Nb3PbBa2O9 in P4/mmm, under 5 GPa pressure by PBE (remark: doubtful) -> average DOS within approximately ±0.4 eV of the Fermi level 0.274 states/eV per atom
GeSi2O6 in C2 by PBE (remark: doubtful) -> hole effective mass mh* harmonically averaged over directions 3.278 mₑ
ZnGeN2 in P3m1 by PET-OMat-S (machine-learned potential) (remark: without LO-TO splitting) -> top zone-centre optical mode 736 cm^-1; vs expt.: ZnGeN2 (Pna21): highest zone-centre phonon = 785.9 cm⁻¹ (single crystal, polarized micro-Raman)
tetragonal TiSrO3 in I4/mcm, uniaxial [001] strain of -1% by PET-OMat-S (machine-learned potential) -> volume per atom 12.2 Å3/atom; vs expt.: unstrained TiSrO3 (I4/mcm): volume = 11.84 Å³/atom (diffraction)
B2 HfRu in Pm-3m by SCAN -> average DOS within approximately ±0.2 eV of the Fermi level 0.177 states/eV per atom, avg. Fermi velocity vF 7.150 10⁵ m/s
TiSiO4 in I41md, +1.5% biaxial strain in (100), no Poisson relaxation by PBE -> effective mass of electrons 2.07 mₑ
NbV2TiO8 in Immm by SevenNet-0 (machine-learned potential) -> volume per atom 11.0 Å3/atom
In4Au in Ccce, (001)-plane biaxial strain: +0.75% by MACE-MPA-0 (machine-learned potential) -> volume per atom 25.8 Å3/atom
Ti6AlSiC4 in P-6m2, +3% biaxial strain in the (0001) plane, other dimensions held by LDA (remark: doubtful: the average over energy may be far from the value at the Fermi level itself, and can even change the other way) -> average DOS within approximately ±0.4 eV of the Fermi level 0.335 states/eV per atom
TaSbO5 in I4mm by HSE06@PBE -> calculated minimum vertical band gap 3.865 eV
MoSSe in P-6m2, under 2 GPa pressure by B3LYP -> calculated minimum vertical band gap 1.819 eV
Sb2FeGaO6 in R3, -3% biaxial strain in (0001), no Poisson relaxation by PBE -> calculated energy gap 0.92 eV
BN, 2D sheet by r2SCAN+D3(BJ) -> in-plane ⟨Y2D⟩ 290.4 N/m
CuIr in Cmmm by rev-vdW-DF2 (remark: doubtful: it includes the strain energy of another functional's geometry) -> heat of formation 0.20 eV atom⁻¹
Y3Pd4 in R-3, +4.5% uniaxial strain along [0001], other dimensions held by LDA -> average DOS within approximately ±0.4 eV of the Fermi level 0.521 states/eV per atom, strain energy per atom 19.93 meV atom⁻¹, stress along the uniaxial loading direction (positive for tension) 6.796 GPa
CuPdFe2 in P3m1 by PBEsol -> volume per atom 12.4 Å3/atom
ZnCdMg2O4 in P4/mmm, -1.5% biaxial strain in (100), no Poisson relaxation by HSE06@PBE -> calculated energy gap 1.64 eV
CuAu-ordered Ga2AsSb in P-4m2 by SCAN -> heat of formation -0.24 eV atom⁻¹
Co4SiSb2 in I4/mcm by PBE -> net magnetic moment μ 0.23 μ_B/atom
AlIn4P5 in R3m by optB88-vdW -> volume per atom 25.7 Å3/atom
TaAlO4 in P2/c, under 5 GPa pressure by HSE06@PBE -> calculated energy gap 5.49 eV
VW3S7Se in P3m1 by PBE+D3(BJ) -> volume per atom 17.5 Å3/atom
Au3RbSe2 in P-3m1, uniaxial [0001] strain of -0.75% by GW (G0W0@PBE) -> calculated minimum vertical band gap 2.685 eV
La2NP in R-3m, -4.5% biaxial strain in (0001), no Poisson relaxation by PBE -> mean nearest-neighbour (NN) spacing 2.698 Å, minimum distance from P to its nearest neighbors 2.883 Å, maximum first-shell P–neighbour separation r_max 2.883 Å